Calculations on an As$_{S}$ center in W$_{3}$MoS$_{2}$Se$_{6}$ [P-6m2] (1 in 6) with HSE06+D3(BJ) yield a theoretical widest gap near the Fermi level of 0.386 eV and a theoretical gap between filled and empty levels of 0.000 eV.
Calculations on a Zr$_{Cu}$ center in delafossite CuGaO$_{2}$ [R-3m] (14.3% Zr) with r2SCAN (remark: doubtful: the moment doesn't fit the electron count, so bands are partly filled on this k-mesh) yield a theoretical widest gap near the Fermi level of 0.663 eV and a theoretical gap between filled and empty levels of 0.000 eV. In experiments on undoped CuGaO2 (R-3m), the band gap is 2.55 eV (powder, optical absorption).
With DD-RSH-CAM, we obtain for a N$_{O}$ center in RbGdO$_{2}$ [R-3m] (1 in 14) (remark: doubtful) a theoretical widest gap near the Fermi level of 3.767 eV.
With HSE06, we obtain for a Pd$_{Cu}$ center in stannite Cu$_{2}$ZnSnS$_{4}$ (1 in 10) a theoretical widest gap near the Fermi level of 0.676 eV and a theoretical gap between filled and empty levels of 0.000 eV.
With HSE06, we obtain for a Ga$_{Si}$ center in Gd$_{2}$SiO$_{5}$ [P2$_{1}$/c] (1 in 4) a theoretical widest gap near the Fermi level of 4.418 eV, a theoretical gap between filled and empty levels of 1.528 eV, a net spin moment of the cell of 55 μB and a largest spin moment on one atom of 6.944 μB. In the lab, undoped Gd2SiO5 (P21/c) shows a band gap of 5.95 eV.
With r2SCAN+rVV10, we obtain for a Ru$_{Si}$ center (site 2 of 2) in SiSe$_{2}$ [P2$_{1}$/c] (1 in 8) a theoretical widest gap near the Fermi level of 0.611 eV and a theoretical gap between filled and empty levels of 0.297 eV. Measurements on undoped SiSe2 (phase not stated) find a band gap of 2.4 eV.
Calculations on a Te$_{I}$ center in RaBiO$_{2}$I [Cmcm] (1 in 8) with PBEsol (remark: doubtful: the cell isn't fully relaxed) yield a theoretical widest gap near the Fermi level of 2.222 eV and a theoretical gap between filled and empty levels of 0.168 eV.
With B3PW91, we obtain for a Se$_{O}$ center (2-fold site) in MgVO$_{3}$ [Cmcm] (1 in 18) a theoretical widest gap near the Fermi level of 3.329 eV, a theoretical gap between filled and empty levels of 3.329 eV, a net spin moment of the cell of 6 μB and a largest spin moment on one atom of 1.085 μB.